Calculated properties

compound  symmetry  system  expt.  method  computed bandgap [eV]
HfSnO4  Cmmm  at 7.5 GPa  -  LDA  2.70
Mg3VO4  P2/c  (100) in-plane biaxial strain of -1.2%  -  evGW0@r2SCAN  3.52
AgHS  Aem2  (100) in-plane biaxial strain of +0.75%  -  rVV10  1.65
AgAlO2  Pna21  -  band gap = 2.95 eV (powder)  LDA  0.80
indium monotelluride  Fm-3m  +4.5% shear deformation between [001] and [110]  unstrained InTe (tetragonal TlSe-type, I4/mcm): band gap = 0.4 eV (77 K, scanning tunnelling spectroscopy)  HSE06  0.00
ordered Sc0.5In0.5N  R3m  +1.5% [0001] uniaxial strain, lateral dimensions fixed  -  HSE06  2.14
ZnInGaTe4  I-4  -  -  GW (G₀W₀@r2SCAN)  2.02
YGaAl3N5  Imm2  +1.5% biaxial strain in the (100) plane, other dimensions held  -  HSE06  3.10
tetragonal zircon BiVO4  I41/amd  +0.8% biaxial strain in the (001) plane  -  revTPSS  2.60
Ca2RuIrGaSi  Pmm2  +2.25% shear deformation between [010] and [100]  -  r2SCAN  0.00
In2Al3As2Sb3  R3m  -1.5% biaxial strain in the (0001) plane  -  evGW@r2SCAN  1.29
Co5IrNi3  P31m  -  -  PBEsol  0.00
sanmartinite (zinc tungstate)  -  -  -  PBEsol  2.85
copper zinc silicon sulfide  Pmn21  +2.25% [001] uniaxial strain  unstrained Cu2ZnSiS4 (orthorhombic, wurtzite-derived, Pmn21): band gap = 3.25 eV  GW (G₀W₀@r2SCAN)  2.21
RbN3  P4/mmm  -  -  HSE06@PBE  4.99
LaInF6  Fm-3m  (001) in-plane biaxial strain of +2%  -  DSH+SOC  12.15
Pt2Al  Cmc21  -  -  HSE06  0.00
Ruddlesden-Popper barium orthostannate  -  -  -  evGW0@r2SCAN  4.81
Ti2N2O  I4/mmm  -  -  r2SCAN  1.01
CaMg6Sc  P-6m2  -  -  HSE06  0.00
HgB2C8N8  P-3m1  (0001) in-plane biaxial strain of +3%, no out-of-plane cell relaxation  -  LDA  4.73
VCdBr4  C2/m  -  -  HSE06+D3(BJ)  2.90
Rb2SeBr4  I4/mmm  (110) in-plane biaxial strain of +1%  -  PBEsol+D3(BJ)  1.67
MgCu2SiS4  Pmn21  +1.5% biaxial strain in the (001) plane  unstrained MgCu2SiS4 (orthorhombic, Pmn21): band gap = 3.2 eV  r2SCAN0  3.99